Relaxed structures from a DFT study of interstitial Ru in Dy2O3 (Ia-3)

They can include metastable forms and reference structures, such as a clean host or a free molecule. Learned potentials proposed many of the starting structures, and made any amorphous part.

A periodic cell (Dy32O48Ru, charge -1, net moment 1 μB), relaxed in DD-RSH-CAM with forces of up to 0.13 eV/Å left:
81
Lattice="0 0 -10.5989 0 10.5989 0 10.5989 0 0" pbc="T T T"
Dy 2.62 2.954 -10.571
O 3.87 1.383 -9.599
O 6.768 3.937 -9.555
O 1.497 6.615 -9.573
O 9.06 9.22 -9.574
O 9.429 1.61 -9.266
O 1.304 9.335 -9.306
O 1.04 3.834 -9.231
O 6.327 6.793 -9.232
O 4.248 9.074 -9.244
O 6.647 1.031 -9.109
O 3.922 4.242 -9.096
O 9.192 6.301 -9.124
Dy 5.307 2.651 -8.3
Dy 10.566 7.875 -8.256
Ru 0.666 0.001 -7.95
Dy 3.166 0 -7.95
Dy 7.579 5.301 -7.95
Dy 8.295 0 -7.95
Dy 2.312 5.3 -7.95
Dy 10.565 2.725 -7.644
Dy 5.308 7.949 -7.6
O 9.191 4.299 -6.775
O 3.922 6.357 -6.804
O 6.647 9.569 -6.79
O 4.247 1.525 -6.656
O 6.328 3.806 -6.668
O 1.04 6.766 -6.668
O 1.302 1.265 -6.594
O 9.429 8.989 -6.634
O 9.059 1.379 -6.326
O 1.497 3.985 -6.327
O 6.768 6.662 -6.344
O 3.87 9.216 -6.3
Dy 5.311 0.019 -5.282
Dy 2.627 2.347 -5.255
Dy 7.941 2.998 -5.299
Dy 5.273 5.305 -5.3
Dy 10.588 5.31 -5.291
Dy 2.62 7.645 -5.328
Dy 7.905 8.267 -5.277
Dy 10.573 10.562 -5.261
O 6.792 1.392 -4.235
O 3.802 3.952 -4.23
O 9.076 6.661 -4.24
O 1.485 9.222 -4.231
O 1.037 1.488 -3.88
O 9.542 3.805 -3.928
O 4.23 6.806 -3.942
O 6.309 9.123 -3.914
O 3.924 1.067 -3.794
O 6.652 4.265 -3.8
O 1.36 6.353 -3.8
O 9.191 9.524 -3.772
Dy 5.286 2.659 -2.98
Dy 10.583 7.947 -2.986
Dy 2.302 0 -2.651
Dy 7.592 0.001 -2.651
Dy 2.969 5.299 -2.65
Dy 8.272 5.299 -2.65
Dy 10.582 2.653 -2.315
Dy 5.285 7.941 -2.321
O 9.191 1.075 -1.528
O 1.36 4.246 -1.502
O 6.652 6.335 -1.501
O 3.924 9.533 -1.507
O 6.308 1.476 -1.387
O 4.229 3.792 -1.359
O 9.541 6.794 -1.373
O 1.037 9.112 -1.421
O 1.485 1.377 -1.07
O 9.076 3.939 -1.06
O 3.802 6.647 -1.072
O 6.792 9.207 -1.067
Dy 10.574 0.037 -0.04
Dy 7.904 2.333 -0.024
Dy 5.273 5.294 -0.002
Dy 10.589 5.29 -0.01
Dy 7.942 7.602 -0.002
Dy 2.627 8.252 -0.048
Dy 5.311 10.58 -0.018

A periodic cell (Dy32O48Ru, charge -2), relaxed in DD-RSH-CAM with forces of up to 0.14 eV/Å left:
81
Lattice="0 0 -10.5989 0 10.5989 0 10.5989 0 0" pbc="T T T"
Dy 10.568 0.012 -10.593
Dy 10.584 5.285 -10.594
Dy 2.604 2.931 -10.549
O 3.913 1.39 -9.623
O 6.766 3.938 -9.558
O 1.506 6.597 -9.587
O 8.993 9.204 -9.627
O 1.263 9.289 -9.383
O 9.43 1.618 -9.273
O 4.253 9.05 -9.257
O 1.03 3.831 -9.217
O 6.319 6.782 -9.232
O 6.67 1.026 -9.104
O 3.921 4.235 -9.088
O 9.185 6.304 -9.127
Dy 5.321 2.643 -8.301
Dy 10.568 7.929 -8.272
Dy 3.224 0 -7.95
Dy 8.383 0.001 -7.951
Dy 7.583 5.299 -7.951
Dy 2.302 5.3 -7.95
Ru 0.814 10.598 -7.948
Dy 10.568 2.669 -7.629
Dy 5.32 7.957 -7.597
O 9.186 4.296 -6.772
O 3.921 6.363 -6.813
O 6.672 9.574 -6.798
O 6.318 3.819 -6.666
O 1.028 6.769 -6.683
O 4.252 1.55 -6.643
O 9.431 8.984 -6.627
O 1.265 1.309 -6.517
O 8.995 1.395 -6.272
O 1.508 4.002 -6.314
O 6.768 6.661 -6.343
O 3.912 9.21 -6.275
Dy 2.604 7.666 -5.353
Dy 5.333 0.036 -5.294
Dy 7.934 3.018 -5.289
Dy 5.26 5.314 -5.298
Dy 10.586 5.312 -5.305
Dy 7.903 8.273 -5.277
Dy 10.569 10.588 -5.305
Dy 2.617 2.353 -5.236
O 6.785 1.409 -4.211
O 3.804 3.96 -4.218
O 9.068 6.657 -4.249
O 1.479 9.229 -4.24
O 4.212 6.815 -3.951
O 9.544 3.813 -3.918
O 6.303 9.13 -3.922
O 3.93 1.066 -3.792
O 1.043 1.497 -3.847
O 6.638 4.277 -3.789
O 1.355 6.357 -3.807
O 9.179 9.521 -3.778
Dy 5.279 2.66 -2.967
Dy 10.576 7.958 -3
Dy 2.292 0.002 -2.651
Dy 2.957 5.298 -2.651
Dy 8.275 5.302 -2.651
Dy 7.597 10.598 -2.65
Dy 10.578 2.642 -2.3
Dy 5.282 7.939 -2.334
O 9.179 1.079 -1.525
O 1.355 4.244 -1.492
O 6.637 6.321 -1.511
O 1.044 9.103 -1.454
O 3.929 9.532 -1.511
O 6.304 1.47 -1.38
O 9.545 6.785 -1.382
O 4.213 3.785 -1.349
O 1.478 1.37 -1.061
O 9.066 3.943 -1.055
O 3.802 6.639 -1.086
O 6.785 9.192 -1.089
Dy 2.618 8.247 -0.063
Dy 7.904 2.327 -0.023
Dy 5.259 5.288 -0.001
Dy 7.933 7.581 -0.015
Dy 5.331 10.564 -0.009

A periodic cell (Dy32O48Ru, charge +6, net moment 4 μB), relaxed in DD-RSH-CAM with forces of up to 0.15 eV/Å left:
81
Lattice="0 0 -10.5989 0 10.5989 0 10.5989 0 0" pbc="T T T"
Dy 0.006 0.172 -10.559
Dy 2.712 8.25 -10.596
O 3.814 1.374 -9.57
O 6.772 3.96 -9.628
O 1.502 6.661 -9.522
O 4.211 9.07 -9.251
O 8.767 9.152 -9.259
O 9.505 1.516 -9.22
O 1.07 3.774 -9.232
O 3.94 4.299 -9.154
O 1.357 9.602 -9.189
O 6.637 1.125 -9.102
O 6.66 7.168 -9.139
O 9.134 6.658 -8.764
Dy 5.243 2.681 -8.307
Dy 0.309 7.972 -8.219
Dy 2.989 0.043 -7.978
Dy 7.695 5.003 -7.983
Ru 7.964 7.957 -7.962
Dy 8.2 0.302 -7.908
Dy 2.338 5.242 -7.938
Dy 5.032 7.913 -7.655
Dy 0.076 2.616 -7.601
O 6.785 9.263 -7.119
O 1.371 0.969 -6.775
O 9.272 4.16 -6.828
O 3.964 6.269 -6.759
O 9.266 8.751 -6.779
O 4.247 1.503 -6.698
O 6.391 3.807 -6.68
O 7.144 6.776 -6.668
O 1.138 6.815 -6.634
O 1.506 3.903 -6.358
O 3.812 9.225 -6.374
O 9.157 1.33 -6.266
Dy 5.244 0.045 -5.295
Dy 2.66 2.321 -5.323
Dy 7.982 2.973 -5.256
Dy 5.272 5.201 -5.261
Dy 0.017 5.257 -5.325
Dy 0.061 0.037 -5.203
Dy 2.699 7.595 -5.23
Dy 7.9 8.215 -5.026
O 6.778 1.359 -4.314
O 3.837 3.913 -4.276
O 9.076 6.611 -4.211
O 1.53 9.209 -4.133
O 6.266 9.137 -3.966
O 1.065 1.485 -3.938
O 9.574 3.796 -3.921
O 4.313 6.748 -3.937
O 3.943 1.033 -3.839
O 6.698 4.238 -3.791
O 1.39 6.298 -3.843
O 9.228 9.498 -3.838
Dy 0.006 7.842 -3.093
Dy 5.32 2.645 -3
Dy 2.399 0.073 -2.692
Dy 7.612 0.054 -2.687
Dy 2.993 5.278 -2.667
Dy 8.299 5.226 -2.632
Dy 0.012 2.65 -2.326
Dy 5.25 7.963 -2.331
O 9.23 1.044 -1.498
O 1.385 4.241 -1.485
O 6.691 6.385 -1.499
O 3.862 9.537 -1.48
O 6.34 1.484 -1.399
O 4.279 3.809 -1.39
O 9.686 6.821 -1.342
O 0.901 9.018 -1.321
O 3.808 6.663 -1.059
O 6.8 9.263 -1.139
O 1.485 1.315 -1.041
O 9.142 3.94 -1.007
Dy 7.987 7.701 -0.311
Dy 7.912 2.334 -0.066
Dy 5.273 5.245 -0.104
Dy 5.301 0.011 -0.015
Dy 2.676 2.971 -0.016
Dy 0.105 5.245 -0.049

A periodic cell (Dy32O48Ru), relaxed in DD-RSH-CAM:
81
Lattice="0 0 -10.5989 0 10.5989 0 10.5989 0 0" pbc="T T T"
Dy 2.671 3.028 -10.589
Dy 5.348 5.338 -10.563
Dy 10.554 5.305 -10.565
Dy 5.306 10.584 -10.588
O 9.293 9.347 -9.839
O 3.806 1.383 -9.555
O 1.499 6.673 -9.577
O 6.825 3.951 -9.516
O 9.576 1.554 -9.268
O 1.035 3.8 -9.216
O 4.26 9.079 -9.207
O 6.67 1.069 -9.118
O 3.945 4.288 -9.084
O 6.455 6.848 -9.115
O 1.442 9.612 -9.142
O 9.171 6.488 -9.038
Dy 0.094 8.005 -8.352
Dy 5.301 2.659 -8.3
Dy 8.32 0.029 -8.096
Dy 2.281 5.291 -7.951
Dy 3.018 0.006 -7.946
Ru 7.948 7.948 -7.948
Dy 7.577 5.269 -7.802
Dy 10.596 2.638 -7.597
Dy 5.205 7.891 -7.546
O 6.726 9.407 -6.859
O 1.354 1.009 -6.813
O 9.227 4.228 -6.779
O 3.857 6.285 -6.755
O 9.442 9.048 -6.783
O 4.263 1.497 -6.681
O 1.039 6.816 -6.69
O 6.322 3.743 -6.629
O 9.072 1.346 -6.381
O 1.492 3.914 -6.342
O 3.799 9.223 -6.32
O 6.606 6.548 -6.059
Dy 2.628 2.27 -5.308
Dy 7.942 2.957 -5.271
Dy 10.592 5.312 -5.309
Dy 2.629 7.589 -5.276
Dy 5.344 10.591 -5.332
Dy 10.549 10.558 -5.334
Dy 5.185 5.192 -5.245
Dy 7.902 8.182 -5.232
O 1.46 9.211 -4.293
O 6.796 1.351 -4.244
O 9.124 6.645 -4.215
O 3.693 3.85 -4.137
O 1 1.457 -3.978
O 3.948 0.991 -3.86
O 9.548 3.81 -3.938
O 4.207 6.766 -3.891
O 6.325 9.117 -3.928
O 6.636 4.189 -3.754
O 1.363 6.335 -3.796
O 9.217 9.521 -3.815
Dy 5.27 2.611 -2.955
Dy 0.007 7.944 -2.973
Dy 2.323 10.583 -2.707
Dy 7.631 0.008 -2.649
Dy 2.975 5.313 -2.592
Dy 8.266 5.289 -2.648
Dy 0.028 2.686 -2.344
Dy 5.292 7.952 -2.325
O 9.262 1.109 -1.544
O 6.681 6.375 -1.483
O 3.935 9.561 -1.501
O 6.349 1.488 -1.36
O 1.351 4.306 -1.438
O 9.572 6.779 -1.37
O 1.092 9.131 -1.407
O 4.298 3.84 -1.32
O 1.606 1.448 -1.162
O 9.101 3.946 -1.054
O 6.774 9.251 -1.083
O 3.838 6.684 -1.006
Dy 0.113 0.106 -0.053
Dy 7.995 7.714 -0.066
Dy 7.955 2.339 -0.027
Dy 2.669 8.306 -0.022

A periodic cell (Dy32O48Ru, charge +6), relaxed in DD-RSH-CAM with forces of up to 0.18 eV/Å left:
81
Lattice="0 0 -10.5989 0 10.5989 0 10.5989 0 0" pbc="T T T"
O 3.811 1.385 -9.568
O 6.776 3.954 -9.64
O 1.504 6.652 -9.522
O 4.16 9.091 -9.278
O 9.509 1.453 -9.225
O 1.066 3.776 -9.228
O 3.943 4.299 -9.15
O 8.635 9.098 -9.216
O 6.627 1.131 -9.087
O 6.677 7.207 -9.105
O 1.321 9.608 -9.127
O 9.124 6.656 -8.788
Dy 5.231 2.685 -8.3
Dy 0.34 7.931 -8.213
Dy 2.974 0.062 -7.979
Dy 7.735 4.954 -8.006
Ru 7.964 7.938 -7.95
Dy 8.179 0.328 -7.91
Dy 2.344 5.226 -7.933
Dy 4.981 7.958 -7.702
Dy 0.085 2.601 -7.614
O 6.797 9.222 -7.117
O 1.374 0.988 -6.762
O 9.29 4.153 -6.826
O 4 6.28 -6.787
O 9.247 8.675 -6.799
O 4.251 1.512 -6.683
O 6.406 3.834 -6.689
O 7.296 6.78 -6.688
O 1.159 6.798 -6.636
O 3.816 9.235 -6.391
O 9.137 1.33 -6.276
O 1.505 3.904 -6.345
Dy 5.21 0.05 -5.253
Dy 2.648 2.308 -5.296
Dy 0.029 5.277 -5.291
Dy 0.068 0.054 -5.201
Dy 7.979 2.977 -5.248
Dy 5.249 5.185 -5.249
Dy 2.7 7.601 -5.232
Dy 7.931 8.227 -4.974
O 6.772 1.362 -4.316
O 3.825 3.914 -4.272
O 9.088 6.628 -4.183
O 1.525 9.215 -4.249
O 6.278 9.13 -3.955
O 1.045 1.477 -3.923
O 9.571 3.803 -3.921
O 4.323 6.755 -3.941
O 3.93 1.029 -3.822
O 6.685 4.236 -3.795
O 1.398 6.333 -3.818
O 9.238 9.514 -3.827
Dy 5.302 2.63 -2.992
Dy 0.069 7.922 -2.991
Dy 7.61 0.069 -2.684
Dy 2.991 5.288 -2.668
Dy 2.326 0 -2.646
Dy 8.306 5.22 -2.628
Dy 0.015 2.658 -2.322
Dy 5.248 7.964 -2.321
O 9.232 1.052 -1.519
O 1.386 4.26 -1.491
O 6.679 6.374 -1.483
O 3.92 9.553 -1.497
O 6.345 1.486 -1.393
O 4.271 3.81 -1.391
O 9.637 6.759 -1.354
O 0.996 9.132 -1.372
O 3.792 6.671 -1.065
O 6.83 9.26 -1.128
O 1.492 1.374 -1.042
O 9.144 3.926 -0.997
Dy 7.985 7.662 -0.333
Dy 0.069 0.102 -0.065
Dy 7.937 2.31 -0.066
Dy 0.107 5.238 -0.06
Dy 5.249 5.233 -0.113
Dy 2.619 8.286 -0.082
Dy 5.287 0.013 -0.024
Dy 2.668 2.98 -0.017

A periodic cell (Dy32O48Ru, charge +6, net moment 2 μB), relaxed in DD-RSH-CAM with forces of up to 0.19 eV/Å left:
81
Lattice="0 0 -10.5989 0 10.5989 0 10.5989 0 0" pbc="T T T"
O 6.743 3.909 -9.669
O 3.798 1.388 -9.577
O 1.533 6.659 -9.534
O 4.175 9.105 -9.31
O 9.5 1.443 -9.223
O 1.047 3.792 -9.232
O 3.931 4.283 -9.152
O 8.7 9.084 -9.216
O 1.358 9.633 -9.166
O 6.613 1.093 -9.088
O 6.723 7.016 -8.965
O 9.226 6.624 -8.725
Dy 5.223 2.668 -8.306
Dy 0.415 7.966 -8.205
Dy 7.712 4.92 -8.074
Dy 2.973 0.074 -7.985
Dy 8.181 0.301 -7.908
Dy 2.352 5.228 -7.934
Ru 8.096 7.914 -7.918
Dy 4.989 7.974 -7.751
Dy 0.067 2.61 -7.616
O 6.838 9.106 -7.055
O 1.369 0.998 -6.777
O 9.273 4.17 -6.83
O 4.033 6.293 -6.808
O 9.351 8.752 -6.766
O 4.241 1.514 -6.682
O 6.403 3.826 -6.715
O 1.196 6.796 -6.635
O 7.335 6.628 -6.492
O 1.491 3.911 -6.353
O 3.821 9.24 -6.41
O 9.125 1.331 -6.279
Dy 2.632 2.321 -5.306
Dy 7.973 2.984 -5.259
Dy 5.24 5.172 -5.259
Dy 0.024 5.293 -5.307
Dy 0.068 0.059 -5.22
Dy 5.187 0.059 -5.242
Dy 2.715 7.608 -5.235
Dy 7.942 8.339 -4.969
O 6.765 1.361 -4.319
O 3.812 3.914 -4.277
O 1.52 9.219 -4.259
O 9.04 6.653 -4.244
O 1.036 1.49 -3.931
O 9.561 3.83 -3.928
O 4.324 6.747 -3.947
O 6.268 9.159 -3.933
O 3.914 1.044 -3.824
O 6.676 4.238 -3.802
O 1.382 6.345 -3.818
O 9.25 9.556 -3.792
Dy 5.295 2.64 -2.998
Dy 0.06 7.931 -2.988
Dy 2.311 0.008 -2.658
Dy 7.597 0.087 -2.662
Dy 2.977 5.291 -2.681
Dy 8.289 5.238 -2.637
Dy 10.596 2.675 -2.334
Dy 5.245 7.957 -2.328
O 9.225 1.067 -1.516
O 1.373 4.269 -1.494
O 6.652 6.359 -1.47
O 3.914 9.556 -1.524
O 6.337 1.497 -1.396
O 4.243 3.804 -1.401
O 9.595 6.784 -1.354
O 0.993 9.133 -1.386
O 1.476 1.383 -1.054
O 3.785 6.668 -1.075
O 6.817 9.252 -1.105
O 9.129 3.945 -0.988
Dy 7.934 7.638 -0.285
Dy 5.266 0.032 -0.05
Dy 0.062 0.101 -0.074
Dy 7.936 2.301 -0.068
Dy 5.223 5.214 -0.116
Dy 0.105 5.263 -0.063
Dy 2.622 8.296 -0.105
Dy 2.648 2.983 -0.018

A periodic cell (Dy32O48Ru, charge +6, net moment 4 μB), relaxed in HSE06 with forces of up to 0.12 eV/Å left:
81
Lattice="0 0 -10.5989 0 10.5989 0 10.5989 0 0" pbc="T T T"
Dy 10.598 0.145 -10.566
O 3.813 1.373 -9.574
O 6.776 3.956 -9.63
O 1.509 6.657 -9.515
O 4.208 9.068 -9.256
O 8.782 9.16 -9.272
O 9.506 1.518 -9.223
O 1.07 3.77 -9.234
O 3.941 4.301 -9.155
O 1.359 9.607 -9.169
O 6.634 1.12 -9.101
O 6.645 7.153 -9.15
O 9.143 6.643 -8.778
Dy 5.239 2.681 -8.307
Dy 0.308 7.97 -8.218
Dy 2.991 0.047 -7.978
Dy 7.69 5.003 -7.984
Ru 7.963 7.955 -7.958
Dy 8.205 0.302 -7.912
Dy 2.338 5.234 -7.934
Dy 5.03 7.915 -7.658
Dy 0.08 2.615 -7.603
O 6.772 9.277 -7.1
O 1.371 0.97 -6.776
O 9.274 4.167 -6.831
O 3.964 6.267 -6.766
O 9.279 8.767 -6.767
O 4.253 1.506 -6.694
O 6.392 3.799 -6.679
O 1.137 6.815 -6.631
O 7.126 6.764 -6.65
O 3.805 9.223 -6.376
O 9.15 1.337 -6.27
O 1.507 3.904 -6.35
Dy 5.244 0.038 -5.296
Dy 2.659 2.318 -5.324
Dy 7.984 2.975 -5.255
Dy 5.275 5.203 -5.266
Dy 0.021 5.26 -5.317
Dy 0.051 0.043 -5.216
Dy 2.706 7.587 -5.231
Dy 7.9 8.221 -5.022
O 6.778 1.359 -4.321
O 3.837 3.913 -4.28
O 9.075 6.615 -4.205
O 1.533 9.213 -4.168
O 6.264 9.133 -3.958
O 1.055 1.487 -3.939
O 9.577 3.796 -3.92
O 4.323 6.749 -3.936
O 3.943 1.029 -3.835
O 6.7 4.245 -3.788
O 1.396 6.299 -3.837
O 9.228 9.509 -3.833
Dy 0.025 7.865 -3.1
Dy 5.322 2.645 -3.002
Dy 2.387 0.059 -2.7
Dy 7.607 0.062 -2.689
Dy 2.998 5.279 -2.668
Dy 8.301 5.225 -2.635
Dy 0.006 2.648 -2.323
Dy 5.247 7.963 -2.325
O 9.227 1.045 -1.503
O 1.386 4.238 -1.488
O 6.699 6.386 -1.503
O 3.86 9.541 -1.486
O 6.334 1.486 -1.397
O 4.282 3.806 -1.389
O 9.711 6.843 -1.334
O 0.885 9.009 -1.319
O 3.804 6.661 -1.057
O 6.804 9.264 -1.133
O 1.485 1.304 -1.039
O 9.141 3.952 -0.999
Dy 7.986 7.7 -0.305
Dy 7.914 2.33 -0.069
Dy 5.275 5.247 -0.102
Dy 5.295 0.011 -0.015
Dy 2.676 2.968 -0.013
Dy 0.113 5.24 -0.041
Dy 2.691 8.252 -0.009

A periodic cell (Dy32O48Ru, charge +1, atomic moments summing to 1 μB), relaxed in r2SCAN:
81
Lattice="0 0 -10.5989 0 10.5989 0 10.5989 0 0" pbc="T T T"
Dy 10.587 0.004 -10.588
O 3.81 1.385 -9.563
O 6.785 3.932 -9.588
O 1.546 6.661 -9.564
O 9.05 9.166 -9.433
O 9.543 1.505 -9.228
O 1.079 3.79 -9.244
O 9.288 6.297 -9.186
O 6.493 6.869 -9.192
O 4.233 9.12 -9.244
O 6.655 1.087 -9.117
O 3.944 4.273 -9.117
O 1.373 9.566 -9.112
Dy 5.285 2.663 -8.293
Dy 0.112 7.898 -8.301
Dy 2.98 0.034 -7.958
Dy 7.675 5.191 -7.982
Dy 2.333 5.284 -7.953
Ru 7.956 7.959 -7.955
Dy 8.237 0.126 -7.928
Dy 0.027 2.655 -7.618
Dy 5.2 8.019 -7.61
O 1.369 1.045 -6.793
O 9.258 4.232 -6.794
O 3.94 6.351 -6.798
O 4.233 1.528 -6.667
O 6.369 3.812 -6.683
O 1.079 6.797 -6.666
O 9.419 9.048 -6.718
O 6.623 9.62 -6.726
O 6.861 6.752 -6.478
O 9.127 1.385 -6.322
O 1.503 3.932 -6.349
O 3.766 9.256 -6.346
Dy 5.265 0.032 -5.273
Dy 2.642 2.326 -5.29
Dy 7.963 2.996 -5.291
Dy 0.006 5.309 -5.307
Dy 5.326 5.314 -5.322
Dy 2.661 7.61 -5.289
Dy 0.006 10.593 -5.311
Dy 7.925 8.312 -5.173
O 6.784 1.397 -4.257
O 3.84 3.963 -4.292
O 9.103 6.675 -4.251
O 1.5 9.229 -4.263
O 1.016 1.468 -3.942
O 9.569 3.808 -3.93
O 4.29 6.807 -3.943
O 6.308 9.148 -3.889
O 3.904 1.094 -3.776
O 6.688 4.279 -3.826
O 1.391 6.346 -3.812
O 9.233 9.568 -3.797
Dy 5.311 2.681 -2.998
Dy 0.024 7.95 -3.007
Dy 3.017 5.311 -2.664
Dy 8.312 5.283 -2.664
Dy 2.296 0.007 -2.648
Dy 7.6 0.036 -2.647
Dy 0.002 2.638 -2.314
Dy 5.289 7.967 -2.304
O 9.225 1.039 -1.485
O 1.409 4.225 -1.535
O 6.678 6.349 -1.515
O 3.921 9.57 -1.499
O 6.343 1.511 -1.381
O 4.297 3.85 -1.369
O 9.603 6.77 -1.422
O 1.023 9.11 -1.369
O 9.128 3.921 -1.055
O 6.81 9.243 -1.061
O 1.473 1.356 -1.02
O 3.813 6.687 -1.049
Dy 7.987 7.606 -0.139
Dy 5.308 0.009 -0.005
Dy 7.949 2.322 -0.021
Dy 2.671 2.992 -0.021
Dy 0.047 5.287 -0.039
Dy 5.308 5.323 0
Dy 2.652 8.307 -0.022
